Computed values

| Crystal | Space group | System | Method | Volume per atom [Å^3/atom] | experiment |
|---|---|---|---|---|---|
| iron chromium sulfide | C2/m | under 12 GPa | r²SCAN | 12.5 | FeCr2S4 (Fd-3m) at ambient pressure: volume = 17.85 Å³/atom (diffraction) |
| ZrIrCu | Cmcm | - | r2SCAN+D3(BJ)-ATM+SOC | 16.2 | - |
| ordered Ca2LaAl0.5In0.5O | I4/mmm | - | r²SCAN | 23.9 | - |
| Mg3ZnNi2In3 | P-62m | - | r2SCAN+rVV10 | 17.2 | - |
| AlB2-type niobium diboride | P6/mmm | -1.6% (10-10) biaxial strain | PBEsol | 8.8 | - |
| In2GaAs2Sb | P1 | - | r²SCAN | 28.5 | - |
| ordered Cs0.5Li0.5I | P4/nmm | - | MS0 | 42.3 | - |
| beta-MoNi4 | - | - | HSE06 | 11.2 | volume = 11.66 Å³/atom (diffraction) |